Calculations on ScAl3N4 (space group R3m) (-1.5% biaxial strain in the (11-20) plane) with AK13 yield an effective mass of electrons of 1.77 mₑ.
With PBEsol+D3(BJ), we obtain for LaSr$_5$ (space group P4/mmm) a N(E) within ~0.2 eV of E$_F$ of 1.295 states/eV per atom.
Calculations on Hf$_2$MnTe$_4$ (space group C2/m) with r²SCAN yield a formation energy of -0.81 eV/atom.
With r²SCAN, we obtain for Fe$_5$NiPt$_6$ (space group Immm) (remark: not the ground state) a total magnetic moment per atom of 1.62 Bohr magnetons per atom.
Calculations on AgFe$_2$S$_4$ (space group Fd-3m) with HSE12s (remark: not the ground state) yield a total magnetic moment per atom of 0.71 Bohr magnetons per atom.
Calculations on Cu$_3$Pd$_3$Sn$_2$ (space group Pmmm) with WC (remark: doubtful: it includes the strain energy of another functional's geometry) yield a formation energy of -0.26 eV/atom.
With GGA-PBEsol, we obtain for NiAgCu2 (space group P2/m) (+2% biaxial strain in the (100) plane) a calculated electronic band gap of 0.00 eV.
With vdW-DF2, we obtain for BiMgSc (space group P4/nmm) a formation energy of -0.35 eV/atom.
Calculations on C$_{20}$H$_{12}$As$_4$S$_4$ (space group C2/c) with r2SCAN+D3(BJ) yield a bulk elastic modulus of 9 GPa.
With MACE-MPA-0 (machine-learned potential), we obtain for Al$_2$Fe$_2$Y (space group I4/mmm) (remark: without LO-TO splitting) a highest-frequency Γ mode without LO–TO splitting of 309 cm-1.
With GGA-PBEsol, we obtain for Gd6Cu2ZnAg3 (space group I4mm) a v$_t$ (polycrystal) of 1.705 km s⁻¹ and an elastic-constant Debye temperature T$_D$ of 202.2 K.
With r2SCAN+rVV10, we obtain for SnReSe₄ (space group P2/m, No. 10) a N(E) within ~0.2 eV of E$_F$ of 0.485 states/eV per atom, a spin polarization ratio near the Fermi energy of 5.69 % and a max. atomic spin moment m$_s$ of 1.774 μ_B.
With HISS, we obtain for MoN$_4$Na$_2$Si (space group I-4) (+4.5% biaxial strain in the (001) plane, other dimensions held) an effective mass of electrons of 1.18 mₑ.
Measurements on K3AlF6 (I41/a) find a formation enthalpy of -795 kcal/mol (298 K). Calculations on K3AlF6 (space group I4/mmm) with r²SCAN yield a formation energy of -3.37 eV/atom.
With WC, we obtain for BiCaF$_6$ (space group R-3) (remark: doubtful: the average over energy may be far from the value at the Fermi level itself, and can even change the other way) a N(E) within ~0.4 eV of E$_F$ of 0.341 states/eV per atom.
Experiment gives C6H6N2O2 (Pna21) a volume of 9.22 Å³/atom (100 K, diffraction). Calculations on C$_6$H$_6$N$_2$O$_2$ (space group Pna2$_1$) with r2SCAN+D3(BJ)-ATM yield a cell volume per atom of 9.1 Å³ per atom.